DFT results

| compound | symmetry | system | functional | remark | result | lab value |
|---|---|---|---|---|---|---|
| GaAlInN3 | P3m1 | (11-20) surface, 9.1 Å film | LDA | - | computed band gap 0.00 eV | - |
| dihafnium sulfide | P6₃/mmc, #194 | neutral point defect Sᵢ, 24-atom cell, S-rich | PBE | - | formation energy -1.00 eV | - |
| Hf3ZrO8 | I-42m | - | PBE | - | static dielectric constant 148.8 | - |
| SnGeO₄ | I4₁/a, #88 | - | PBE | - | lattice constant a 4.866 Å; lattice constant c 10.96 Å; density 6.533 g/cm³; mean distance to the nearest neighbour 1.853 Å; shortest distance between two atoms 1.803 Å | - |
| InAlGa₂O₆ | R3, #146 | - | PBE | - | lattice constant a 5.127 Å; lattice constant c 13.80 Å | - |
| libethenite HCu₂PO₅ | - | - | RPBE | doubtful: the cell isn't fully relaxed | formation energy -1.13 eV per atom | formation enthalpy = -1384 kJ/mol (powder, 298.15 K, acid-solution calorimetry in 5 N HCl) |
| NiZnSe₂ | R-3m, #166 | under -1.6% of biaxial strain in the (0001) plane ({111} on the underlying cubic axes) | LDA | - | density of states within about 0.4 eV of the Fermi level 0.603 states/eV per atom | - |
| KInTe₂ | I4/mcm, #140 | - | PBEsol | - | lattice constant a 8.535 Å; lattice constant c 7.254 Å; density 5.143 g/cm³; mean distance to the nearest neighbour 3.020 Å; shortest distance between two atoms 2.818 Å | a = 8.52, c = 7.39 Å |
| ε-tungsten semicarbide | - | point defect P_C (site 2 of 2), 1 in 9 | LDA | doubtful: it includes the strain energy of another functional's geometry | substitution energy 2.31 eV | - |
| CoCuSi₂ | Pmc2₁, #26 | point defect Pt_Co, 12.5% Pt | PBEsol | - | density of states within about 0.4 eV of the Fermi level 0.316 states/eV per atom | - |
| orthorhombic lead(II) chloride (010) | - | 9.0 Å film | r2SCAN | - | electron affinity 3.37 eV | - |
| Cs₃OI | P6₃/mmc, #194 | - | SevenNet-l3i5 (machine-learned potential) | - | volume 42.7 Å³ per atom | - |
| t-hafnia (100) | - | 3.6 Å film | PBEsol | - | ionization energy 6.13 eV | - |
| W2Mo2S5Se3 | - | sheet | r2SCAN | doubtful | electron affinity 3.80 eV | - |
| GeSb₂Se₄ | R3m, #160 | - | r2SCAN+rVV10 | doubtful: it includes the strain energy of another functional's geometry | formation energy -0.23 eV per atom | - |
| SnGePCl | Pmn2₁, #31 | - | r2SCAN+rVV10 | - | computed band gap 1.08 eV | - |